Co2Zn2SnGe (space group Amm2) by MACE-MPA-0 (machine-learned potential) => volume 16.0 Å³/atom
HfZrMo4O16 (space group C2) by MACE-MPA-0 (machine-learned potential) => volume 13.7 Å³/atom
MgCuP (space group #186) by r2SCAN+D3(BJ)-ATM => volume 14.6 Å³/atom
Mg2Rh2Zn (space group P4/mbm) by PET-OMat-S (machine-learned potential) => volume 16.6 Å³/atom
HfZr2S3Se3 (space group Cm) by r2SCAN+D3(BJ) => volume 23.9 Å³/atom
Sr3V2O8 (space group R-3m) by r2SCAN meta-GGA => volume 14.1 Å³/atom; vs measured: volume 14.10 Å³/atom (diffraction)
CaLa₂Pd (space group #62) by PET-OMAD-S (machine-learned potential) => volume 29.8 Å³/atom
Mo₂W₂Cr₉ (space group #160) by r2SCAN+rVV10 => volume 12.8 Å³/atom
Li₆VSbO₈ (space group #3) by SevenNet-l3i5 (machine-learned potential) => volume 9.4 Å³/atom
AgAl3 (space group Pmmn) by DFT (PBEsol) => volume 16.2 Å³/atom
Pt₁₂Si₃Ge (space group #8) by DFT (PBEsol) => volume 14.7 Å³/atom
Ca₄Cu₃AgCo₂O₄S₄ (space group #21) by DFT (PBEsol) => volume 14.1 Å³/atom